HgZn2SSe2 (I-4m2), (100) surface, 8.0 Å film by r²SCAN -> ionization potential 5.6 eV
TaV2Fe3 (P4/mmm), (110) surface, 9.9 Å film by r²SCAN -> mean distance to the nearest neighbour 2.397 Å, distance between the film's outermost nuclei 8.168 Å, shortest distance between two atoms 2.277 Å
TiSe<sub>2</sub>O<sub>6</sub> (R3), Bi<sub>Ti</sub> defect, substituted fraction x = 1/4 by rVV10 -> theoretical widest gap near the Fermi level 2.165 eV, theoretical gap between filled and empty levels 0.000 eV
Ca3Al4Sn2 (P31m), As substituting for Sn, 1 in 6 by HSE06 -> density of states within about 0.4 eV of the Fermi level 0.286 states/eV per atom
Cr2B (I4/mcm), F substituting for B, 1 in 8 by BEEF-vdW -> density of states within about 0.4 eV of the Fermi level 1.022 states/eV per atom
Rh<sub>3</sub>MnZr<sub>4</sub> (P4/mmm), (110) face, 11.4 Å thick by HSE06 -> density of states within about 0.2 eV of the Fermi level 0.503 states/eV per atom, spin polarisation near the Fermi level -0.19 %, largest spin moment on one atom 3.981 μB
double perovskite CoPb<sub>2</sub>TeO<sub>6</sub> (C2/m), Ni<sub>Co</sub> defect, substituted fraction x = 1/4 by PBEsol+DMFT -> largest lasting moment of a d shell in the paramagnet 2.858 μB, largest instantaneous moment of a d shell 2.886 μB
RhMo<sub>2</sub>Ti<sub>2</sub> (I4/mmm), (110) face, 4.4 Å thick by BEEF-vdW (remark: doubtful: it includes the strain energy of another functional's geometry) -> surface energy 2.4 J/m²
Zr<sub>2</sub>NaAsTe<sub>2</sub> (R-3m), (11-20) face, 4.0 Å thick by HSE06 -> theoretical smallest direct gap 0.340 eV
Al<sub>2</sub>Fe<sub>3</sub>B<sub>2</sub> (Cmmm), (110) face, 5.7 Å thick by SevenNet-l3i5 (machine-learned potential) -> surface energy 2.7 J/m²
Mo<sub>3</sub>HfSe<sub>2</sub>Te<sub>6</sub> (P3m1), Cl<sub>Te</sub> defect (site 5 of 6), substituted fraction x = 1/24 by rev-vdW-DF2 (remark: doubtful: it includes the strain energy of another functional's geometry) -> substitution energy -0.3 eV
Cu<sub>3</sub>InO<sub>2</sub> (Pccm) by GGA-PBEsol -> density of states within about 0.4 eV of the Fermi level 0.196 states/eV per atom
Pt4Ag (C2/m), (100) surface, 12.2 Å film by TM -> density of states within about 0.2 eV of the Fermi level 1.556 states/eV per atom
HgCuSI (Pna2<sub>1</sub>) by r²SCAN -> lattice constant a 7.132 Å, lattice constant b 8.479 Å, lattice constant c 7.020 Å [expt.: a = 7.183, b = 8.343, c = 6.989 Å (diffraction, on the paper's own axes)]
MnRbI<sub>3</sub> (P-1), Br<sub>I</sub> defect (4-fold site), substituted fraction x = 1/18 by HSE06 -> theoretical widest gap near the Fermi level 4.436 eV, theoretical gap between filled and empty levels 4.436 eV, net spin moment of the cell 0.000 μB, largest spin moment on one atom 4.594 μB
BiZnBaSb (C2/m), neutral V<sub>Sb</sub> defect, supercell of 32 atoms by r²SCAN -> mean outward shift of the defect site's first shell of neighbours -0.359 Å, largest shift of a host atom 0.406 Å